With DFT (LDA), we obtain for hexagonal tungstic oxide [#191] a volume per atom of 14.8 Å3/atom. As measured, WO3 (P6/mmm) has a volume of 14.99 Å³/atom (diffraction).
With DFT-PBE, we obtain for YScGaN3 [P3m1] (-0.75% biaxial strain in the (0001) plane) an electron effective mass m* of 0.36 m_e.
Calculations on a sheet of Sn2Ge2S3Te with HSE06@PBE yield a theoretical band-gap energy of 0.61 eV.
Calculations on β-germanium(IV) nitride [#176] ((0001) plane strained biaxially by -1.5%) with DFT-PBEsol yield an elastic strain energy of 7.958 meV atom⁻¹ and an average of the two in-plane principal stresses (tension taken as positive) of -6.295 GPa.
With DFT-PBE, we obtain for marcasite-type FeSe2 [Pnnm] (+3% uniaxial strain along [001]) (remark: doubtful) a lattice parameter a of 4.759 Å, a unit-cell parameter b of 5.774 Å, a cell parameter along the c axis of 3.714 Å, a density of 6.957 g/cm^3, a mean nearest-neighbour (NN) spacing of 2.368 Å and a shortest Fe–X distance (X in the first shell) of 2.368 Å. When FeSe2 (Pnnm) is measured, a = 4.788, b = 5.778, c = 3.582 Å (198 K, diffraction, on the paper's own axes). When unstrained FeSe2 (ferroselite, Pnnm) is measured, the density is 7.134 g/cm³ (298 K, X-ray cell volume).
Calculations on GaAl₃As₄ [#38] (+2.4% biaxial strain parallel to (100), zero out-of-plane strain) with GLLB-SC yield a theoretical lowest direct bandgap of 1.553 eV. Measurements on unstrained Ga0.25Al0.75As (alloy, F-43m) find a smallest direct gap of 2.42 eV (300 K, Schottky barrier photoresponse).
Calculations on Ca₂Hg₂CS [#174] with PET-OMat-S (machine-learned potential) yield an E_form of -0.12 eV per atom.
Calculations on AlB₃N₄ [#12] with rVV10 yield an E_form of -1.01 eV per atom.
With HSEsol, we obtain for Ge₂As₂Te₅ [#164] a theoretical lowest direct bandgap of 0.658 eV.
Calculations on WMoS₂Te₂ [#187] (+1% axial strain in the [0001] direction) with PET-OMAD-S+D3(BJ) (machine-learned potential) yield an elastic strain energy of 0.603 meV atom⁻¹ and a σ_uniaxial (tensile > 0) of 0.938 GPa.
With DFT-PBEsol, we obtain for Ni₃Ag₃Sn₂ [#6] a DOS near E_F (about ±0.2 eV) of 0.558 states/eV per atom.
Calculations on In₆NP₂As₃ [#156] with SCAN yield a volume per atom of 25.1 Å3/atom.
With DFT-PBEsol, we obtain for TiCo₂NiSi₂ [#26] (+1.5% axial strain in the [100] direction) a DOS near E_F (about ±0.4 eV) of 0.696 states/eV per atom, an elastic strain energy of 1.211 meV atom⁻¹ and a σ_uniaxial (tensile > 0) of 2.301 GPa.
With DFT-PBEsol, we obtain for AgCu₃O₂ [#166] (under an applied pressure of 4 GPa) (remark: doubtful) a cell parameter along the c axis of 9.086 Å.
Calculations on SnSiO₄ [#65] (under +3% shear between [010] and [100]) with DFT-PBE yield an electron effective mass m* of 0.27 m_e.
Calculations on InGa3N4 [P-4m2] (+2.4% biaxial strain in the (001) plane) with DFT-PBEsol yield a volume per atom of 12.5 Å3/atom.
Calculations on LaOI [P4/nmm] with DFT-HSE06 yield a theoretical band-gap energy of 4.46 eV. In the lab, it shows a band gap of 4.82 eV (powder, diffuse reflectance).
With rSCAN, we obtain for Ti₃VO₈ [#115] (remark: doubtful) a DOS near E_F (about ±0.4 eV) of 0.228 states/eV per atom and a spin polarisation near the Fermi level of 98.65 %.
With DFT-PBE, we obtain for PbSi₅C₆ [#156] (remark: doubtful: the gap is so narrow that the bands may be inverted) an electron effective mass m* of 0.45 m_e.
Calculations on Au₄In₇Sb [#38] (under an applied pressure of 4 GPa) with rVV10 yield a DOS near E_F (about ±0.4 eV) of 0.311 states/eV per atom.
Calculations on KTlSnF₆ [#156] with HSE06@PBE yield a theoretical lowest direct bandgap of 6.155 eV.
Calculations on Mg₂CdZn₅O₈ [#8] with DFT (LDA) yield a m_h* (harmonic average over directions) of 0.784 m_e.
With rigid-ion Morse (force field), we obtain for BaSrZrTiO₆ [#25] ((001) plane strained biaxially by +1.5%) (remark: doubtful) an elastic strain energy of 6.533 meV atom⁻¹ and an average of the two in-plane principal stresses (tension taken as positive) of 4.962 GPa.
Calculations on CdSnO₂ [#99] with r2SCAN+D3(BJ) yield a theoretical lowest direct bandgap of 1.250 eV.
Calculations on zinc-blende AlAs [F-43m] (-0.75% uniaxial strain along [111]) with RPBE (remark: doubtful: the result may have an error that comes from the set-up or the analysis) yield an electron effective mass m* of 0.32 m_e. Experiment gives unstrained AlAs (zincblende, F-43m) an electron mass of 0.35 m_e (X minimum).
Calculations on SiGe [P3m1] (+1.2% uniaxial strain along [11-20]) with DFT-PBEsol yield a lowest ω_opt(Γ) (< 0 if imaginary) of 53.31 1/cm.
Calculations on AgBS₂ [#122] with HSE06@PBE yield a theoretical lowest direct bandgap of 3.236 eV.
Calculations on MgGa3 [Pm-3m] with rev-vdW-DF2 yield a DOS near E_F (about ±0.2 eV) of 0.357 states/eV per atom, a mean carrier speed at the Fermi energy of 12.11 10⁵ m/s, a shear modulus (VRH average) of 11.61 GPa, a Hill-averaged Young's modulus of 32.28 GPa, a C11 of 64.21 GPa and a C12 of 41.39 GPa.
With PBE+D3, we obtain for SrBiSbO₆ [#149] (under an applied pressure of 5 GPa) a theoretical band-gap energy of 1.56 eV.
Calculations on Sc6CoTe2 [P-62m] (-1% uniaxial strain along [0001]) with DFT (LDA) yield a DOS near E_F (about ±0.2 eV) of 1.257 states/eV per atom.
With DFT-PBE, we obtain for Na₅LiS₆ [#38] a lattice parameter a of 5.359 Å, a unit-cell parameter b of 13.08 Å, a cell parameter along the c axis of 7.526 Å, a density of 1.978 g/cm^3, a mean nearest-neighbour (NN) spacing of 2.494 Å and a shortest Na–X distance (X in the first shell) of 2.862 Å.
Calculations on B1 cadmium selenide with PET-OMAD-S (machine-learned potential) yield a volume per atom of 22.3 Å3/atom. Experiment gives CdSe (P63mc) a volume of 28.05 Å³/atom (diffraction).